Simulation summary

1. MgZn3O4 (space group Pm, No. 6): r2SCAN meta-GGA a 5.190 Å, lattice parameter b 3.256 Å, unit cell dimension c 5.612 Å, ρ 4.981 g cm⁻³, average nearest-neighbor distance ⟨dNN⟩ 1.969 Å, mean separation ⟨d⟩ between magnesium and its 4 closest neighbors 1.963 Å
2. CaMnSi (space group P4/nmm, No. 129), Fe atom occupying a Mn lattice site, 12.5% Fe doping: DFT (PBE) a 3.925 Å, unit cell dimension c 7.723 Å, average distance from the dopant site to its 4 nearest neighbors 2.371 Å, volume change per atom -0.938 %
3. PdZn3 (space group P-6m2, No. 187): r2SCAN meta-GGA a 2.814 Å, unit cell dimension c 8.400 Å
4. Hf3Nb3C5 (space group Cm, No. 8): DFT (PBE) a 5.603 Å, lattice parameter b 9.654 Å, unit cell dimension c 5.596 Å, β angle of the conventional unit cell 109.6 °
5. ScLuO3, slab model of the (001) surface, slab thickness of about 12 Å, surface indexed in the ordered cell: DFT (PBE) a 3.274 Å, lattice parameter b 12.82 Å, average nearest-neighbor distance ⟨dNN⟩ 2.099 Å, thickness between the outermost atoms 10.39 Å
6. Hf2TiSe6 (space group P-3m1, No. 164): PBE+D3(BJ) a 3.645 Å, unit cell dimension c 17.95 Å
7. HfTi3N4 (space group R-3m, No. 166), Sn atom occupying a Ti lattice site (site 2 of 2), sublattice concentration 1/12: DFT (PBEsol) a 3.062 Å, unit cell dimension c 29.72 Å, average distance from the dopant site to its 6 nearest neighbors 2.157 Å, volume change per atom 2.189 %
8. MoRuAl4 (space group Cmmm), In substituting for Al (next to 9 Al, 2 Mo and 3 Ru), 1 in 24: DFT (PBE) a 4.566 Å, lattice parameter b 8.592 Å, unit cell dimension c 4.576 Å, average distance from the dopant site to its 14 nearest neighbors 2.938 Å, volume change per atom 1.429 %
9. MgZnTe2 (space group P-4m2, No. 115), Sb atom occupying a Te lattice site, 12.5% Sb doping: DFT (PBEsol) a 4.367 Å, unit cell dimension c 6.413 Å, average distance from the dopant site to its 4 nearest neighbors 2.689 Å, volume change per atom -0.122 %
10. Cu2NF (space group P-4m2, No. 115): r2SCAN meta-GGA a 2.893 Å, unit cell dimension c 5.546 Å
11. GeSi4 (space group R-3m, No. 166): DFT (PBE) a 3.905 Å, unit cell dimension c 47.79 Å
12. LiSbTe2 (space group P-42_1m, No. 113): DFT (PBEsol) a 7.316 Å, unit cell dimension c 4.346 Å
13. Pd2TeS3 (space group P2_1, No. 4): DFT (PBE) a 6.121 Å, lattice parameter b 6.041 Å, unit cell dimension c 6.225 Å, ρ 6.340 g cm⁻³, average nearest-neighbor distance ⟨dNN⟩ 2.448 Å, β angle of the conventional unit cell 96.50 °
14. Mg5Al3 (space group C2, No. 5), Cd atom occupying a Mg lattice site (site 3 of 3), 10% Cd doping: DFT-LDA a 6.039 Å, lattice parameter b 8.582 Å, unit cell dimension c 6.659 Å, average distance from the dopant site to its 12 nearest neighbors 3.006 Å, volume change per atom -0.695 %
15. M'-type YTaO4: DFT (PBE) a 5.145 Å, lattice parameter b 5.536 Å, unit cell dimension c 5.333 Å, β angle of the conventional unit cell 96.45 °; vs expt.: a = 5.108 Å (powder XRD, on the paper's own axes)
16. In2GaSeS3 (space group P3m1, No. 156): r2SCAN+D3(BJ) a 3.946 Å, unit cell dimension c 12.79 Å
17. rock-salt HfN (space group Fm-3m, No. 225), W atom occupying a Hf lattice site, 12.5% W doping: DFT (PBE) a 4.510 Å, average distance from the dopant site to its 6 nearest neighbors 2.284 Å, volume change per atom -1.581 %
18. WPI (space group P6_3mc, No. 186): PBE+D3(BJ) a 3.335 Å, unit cell dimension c 12.43 Å, ρ 9.479 g cm⁻³, average nearest-neighbor distance ⟨dNN⟩ 2.554 Å, average layer spacing d_avg 6.215 Å
19. PbZrSe2S (space group Cm, No. 8): rev-vdW-DF2 a 6.628 Å, lattice parameter b 3.827 Å, unit cell dimension c 10.70 Å, ρ 6.109 g cm⁻³, average nearest-neighbor distance ⟨dNN⟩ 2.688 Å, mean separation ⟨d⟩ between sulfur and its 3 closest neighbors 2.575 Å
20. fluorite-type CoSi2 (space group Fm-3m, No. 225), Pd atom occupying a Co lattice site, sublattice concentration 1/8: DFT (PBEsol) a 5.372 Å, average distance from the dopant site to its 8 nearest neighbors 2.445 Å, volume change per atom 2.609 %
21. Ta2VN3 (space group P-6, No. 174), -2.25% biaxial strain in the (0001) plane: DFT-LDA a 4.943 Å, unit cell dimension c 2.833 Å
22. InGaSe2 (space group R3m, No. 160): PBE+D3(BJ) a 3.894 Å, unit cell dimension c 24.34 Å
23. PdNi3Si4 (space group Pm): DFT (PBEsol) a 5.249 Å, lattice parameter b 3.352 Å, unit cell dimension c 5.693 Å, ρ 6.546 g cm⁻³, average nearest-neighbor distance ⟨dNN⟩ 2.297 Å, mean separation ⟨d⟩ between nickel and its 10 closest neighbors 2.499 Å
24. orthorhombic Ca2Si (space group Pnma): DFT (PBEsol) a 7.458 Å, lattice parameter b 4.783 Å, unit cell dimension c 8.936 Å; vs expt.: a = 7.691, b = 4.817, c = 9.048 Å (powder, diffraction, on the paper's own axes)
25. TiSn2Se6 (space group C2/m, No. 12): PBE+D3(BJ) a 13.28 Å, lattice parameter b 3.740 Å, unit cell dimension c 8.921 Å, ρ 5.825 g cm⁻³, average nearest-neighbor distance ⟨dNN⟩ 2.639 Å, β angle of the conventional unit cell 102.4 °
26. In2AlAs3 (space group I-4m2): r2SCAN meta-GGA a 4.209 Å, unit cell dimension c 17.92 Å
27. Cd2Hg3ZnSe6 (space group Cm, No. 8), Cl atom occupying a Se lattice site (next to 2 Hg and 2 Zn), 16.7% Cl doping: r2SCAN meta-GGA a 24.17 Å, lattice parameter b 4.290 Å, average distance from the dopant site to its 4 nearest neighbors 3.051 Å, volume change per atom 8.961 %
28. MoSSe (space group P-6m2, No. 187), Cl atom occupying a S lattice site, sublattice concentration 1/8: PBE+D3(BJ) a 3.219 Å, unit cell dimension c 12.39 Å, average distance from the dopant site to its 3 nearest neighbors 2.528 Å, volume change per atom 0.631 %
29. CuPt-ordered InGaSb2: DFT (PBE) a 4.544 Å, unit cell dimension c 22.35 Å
30. WMo3S8 (space group P-6m2): PBE+D3(BJ) a 3.150 Å, unit cell dimension c 24.17 Å
31. MgInAlO4 (space group R3m): DFT (PBEsol) a 3.281 Å, unit cell dimension c 25.15 Å
32. HfZrSi2O8 (space group I-4m2, No. 119), B atom occupying a Si lattice site (site 2 of 2), 16.7% B doping: DFT (PBE) a 6.633 Å, unit cell dimension c 5.951 Å, average distance from the dopant site to its 4 nearest neighbors 1.498 Å, volume change per atom -1.580 %